DFT results

At the HSE06 level, monoclinic HfGaInZnN4 (Pm, no. 6) shows a cell volume per atom of 13.5 Å³ per atom.

According to LDA, monoclinic Cl (P21/c, no. 14) (pressure: 3 GPa) has a cell volume per atom of 20.1 Å³ per atom. In the lab, Cl (Cmce) at ambient pressure shows a volume of 28.35 Å³/atom (100 K, diffraction).